At the DFT-PBEsol level, Ti3Ni5 in Cmmm shows an average volume per atom of 12.3 Å³ per atom.
At the DFT-HSE06 level, tetragonal Sr₂PtAuIn₁₂ in #139 shows an average volume per atom of 26.5 Å³ per atom.
According to DFT-PBEsol, rhombohedral Mo₃Si₄C₇ in #160 (at 2.5 gigapascals) has an average volume per atom of 11.1 Å³ per atom.
At the PET-OMat-S (machine-learned potential) level, monoclinic CsRbPdSe₂ in #12 (C2/m chemical order, 43% hetero-pairs) shows an average volume per atom of 32.0 Å³ per atom.
At the AM05 level, rhombohedral Lu₂SiSe in #166 shows an average volume per atom of 22.2 Å³ per atom.
According to r2SCAN+rVV10, tetragonal TaCoSi in #111 has an average volume per atom of 14.9 Å³ per atom.
At the DFT-PBEsol level, tetragonal CoPt₂Pd₂ in #139 (at 15 gigapascals) shows an average volume per atom of 13.2 Å³ per atom.
According to DFT (LDA), trigonal InAlAs₂ in #156 has an average volume per atom of 24.7 Å³ per atom.
At the DFT-r2SCAN level, tetragonal EuSe₂ in #129 shows an average volume per atom of 24.5 Å³ per atom.
At the MACE-MPA-0 (machine-learned potential) level, Zr3Ti3N in P1 shows an average volume per atom of 18.1 Å³ per atom.
According to DFT-r2SCAN, tetragonal W₅Ge₃ in #140 (-2% isotropic strain within the (001) plane) has an average volume per atom of 14.9 Å³ per atom.
According to DFT-HSE06, rhombohedral RhRu₆ in #166 has an average volume per atom of 13.3 Å³ per atom.
At the DFT-PBEsol level, La2Fe2O3S2 in I4/mmm (spins alternating (101) planes) shows an average volume per atom of 15.2 Å³ per atom.
At the DFT-PBEsol level, rhombohedral Hg₃BeTe₄ in #160 shows an average volume per atom of 31.4 Å³ per atom.
According to r2SCAN+rVV10, Sc2CuGaO5 in P3m1 has an average volume per atom of 11.5 Å³ per atom.
At the DFT-PBEsol level, tetragonal La₂BiAs in #123 shows an average volume per atom of 31.9 Å³ per atom.
At the DFT (LDA) level, tetragonal NiAl₄ in #87 shows an average volume per atom of 13.9 Å³ per atom.
At the PET-OMAD-S (machine-learned potential) level, orthorhombic Ta₃W₁₃ in #38 (at 10 gigapascals) shows an average volume per atom of 15.5 Å³ per atom.
According to DFT-r2SCAN, tetragonal Ca₂MgNi₄Al₃ in #115 (+1.6% strain applied along the [001] axis) has an average volume per atom of 17.3 Å³ per atom.
At the DFT-PBEsol level, tetragonal W₂B in #140 (-2.25% strain applied along the [001] axis) shows an average volume per atom of 12.0 Å³ per atom. Experiment gives unstrained W2B (I4/mcm) a volume of 12.26 Å³/atom (diffraction).
At the PET-MAD-S 1.6 (machine-learned potential) level, trigonal SnPb₅Se₅Te in #156 shows an average volume per atom of 30.2 Å³ per atom.
According to DFT-PBEsol, tetragonal Cr₅W₂ in #139 has an average volume per atom of 12.5 Å³ per atom.
According to DFT-r2SCAN, Mg2Ir3Ga in R-3m has an average volume per atom of 16.1 Å³ per atom.
At the PET-OMat-S (machine-learned potential) level, Co2AgNi2Al5 in Amm2 shows an average volume per atom of 12.7 Å³ per atom.
According to DFT-PBEsol, tetragonal Sr₄CaCu in #123 has an average volume per atom of 40.1 Å³ per atom.
According to HSE06+D3, trigonal MgAt₂ in #164 has an average volume per atom of 38.1 Å³ per atom.
At the DFT-PBEsol level, NaLiSe in Cmme shows an average volume per atom of 25.6 Å³ per atom.
According to DFT-r2SCAN, rhombohedral PtBi₂SnO₆ in #146 has an average volume per atom of 14.1 Å³ per atom.
According to DFT-HSE06, orthorhombic InSb in #53 (+3% strain applied along the [001] axis) has an average volume per atom of 28.4 Å³ per atom. Experiment gives unstrained InSb (F-43m) a volume of 33.98 Å³/atom (diffraction).
At the AM05 level, trigonal MgCd₅S₄Te₂ in #156 shows an average volume per atom of 28.1 Å³ per atom.
At the PET-MAD-S 1.6 (machine-learned potential) level, rhombohedral RbTaF₆ in #166 shows an average volume per atom of 17.4 Å³ per atom.
According to PBEsol+D3, orthorhombic AgCuS in #63 (-1% isotropic strain within the (001) plane) (remark: doubtful: it relaxed to a cell whose proportions differ from the given one's by over 8%) has an average volume per atom of 16.5 Å³ per atom. Experimentally, unstrained AgCuS (Cmcm) has a volume of 18.00 Å³/atom (diffraction).